formula, symmetry, system, experimental value, functional, mean atomic volume [Å^3/atom]
trigonal SiC (silicon carbide), No. 156, (10-10)-plane biaxial strain: +3%, unstrained SiC (R3m): volume = 10.35 Å³/atom (diffraction), PBE, 11.1
trigonal ZrSnTe₄, No. 156, (0001)-plane biaxial strain: +0.8%, -, PBE+D3(BJ), 30.6
LaYO3, P-3m1, -, -, RPBE, 15.6
CuBiTe2, R-3m, -, -, SevenNet-0 (machine-learned potential), 27.1
orthorhombic TaVO₅, No. 31, (010)-plane biaxial strain: +1.6%, unstrained TaVO5 (Pnma): volume = 16.19 Å³/atom (diffraction), PET-OMAD-S+D3(BJ) (machine-learned potential), 13.0
rhombohedral ordered GaP₀.₈As₀.₂, No. 160, uniaxial strain ∥ [1-100]: -0.8%, -, SevenNet-l3i5 (machine-learned potential), 21.3
monoclinic ordered CuIn₀.₅Al₀.₅O₂, No. 12, -, -, r²SCAN, 11.8
tetragonal ordered Sr₀.₅Ca₀.₅RuO₃, No. 121, (100)-plane biaxial strain: +3%, -, MACE-MPA-0 (machine-learned potential), 12.5